First-principles data

* ordered In0.25Ga1.75O3 (110) surface (space group P-1): r²SCAN valence band maximum below the vacuum level 7.13 eV
* magnesium thioaluminate (MgAl2S4) (space group P-3m1): HSE06+D3 calculated band gap 2.97 eV; vs measured: MgAl2S4 (Pnma): band gap 4.33 eV (single crystal, 13 K, optical absorption)
* Ni3PdB2 (010) surface (space group Fmm2), no spin: r²SCAN surface energy σ 2.04 J m⁻²
* TbNiGa4 (100) surface (space group Cmcm), no spin: r²SCAN E_vac − EF 4.21 eV
* SrIr3Ge3 (space group I4/mmm): r²SCAN cell volume per atom 19.7 Å³ per atom
* GaMoO4 (space group C2/m): HSE calculated band gap 2.55 eV
* CsZr2As2N (space group I4/mmm): r²SCAN bulk modulus B0 69 GPa
* manganese(II) metasilicate clinopyroxene: r²SCAN+U net magnetization 0.00 μB per atom
* Ga2AlGe3As3O18 (space group P321): r²SCAN+rVV10 formation energy -1.78 eV per atom
* CaPtSn2 (space group Immm): r²SCAN bulk modulus B0 79 GPa
* TaAu2 (space group Immm), (101) surface: r²SCAN surface energy σ 1.22 J m⁻²
* BAs (space group R-3m): r²SCAN+rVV10 formation energy -0.06 eV per atom
* RbGa2Al5O2N6 (space group Cmc21): G0W0 from r²SCAN calculated Eg (G0W0) 4.76 eV
* TiPt3 (space group P63/mmc): r²SCAN cell volume per atom 15.1 Å³ per atom; vs measured: TiPt3 (P-3m1): volume 14.61 Å³/atom (diffraction)
* calcium iridate (CaIrO3) (space group Pbam): r²SCAN formation energy -1.79 eV per atom
* Cu2Ta4O11 (space group C2221): HSE formation energy -2.48 eV per atom
* Cd30SnSe22S10 (space group Cm): r²SCAN+rVV10 net magnetization 0.00 μB per atom
* Na2Ba4O5 (space group R-3m): G0W0 from r²SCAN calculated Eg (G0W0) 4.59 eV
* CaMgSnSiP4 (space group Pc): r²SCAN formation energy -0.56 eV per atom
* vanadium(III) oxyhydroxide (VO(OH)) (space group I4/m): r²SCAN largest site-resolved magnetic moment 1.51 μB, saturation magnetic polarisation Js 0.56 T, min(E_non-FM) − EFM 1.4 meV per magnetic atom
* NiZr2Te2 (space group P-3m1): DFT-LDA cell volume per atom 23.1 Å³ per atom
* Ca5Ag2Sn4 (100) surface (space group Pbam): r²SCAN E_vac − EF 3.06 eV
* SrAu2SnSe4 (space group C2221): r²SCAN shear modulus 8 GPa, elastic modulus (E) 23 GPa
* Ce2MnN3 (space group Immm), (101) surface: GGA-PBEsol surface energy σ 1.89 J m⁻²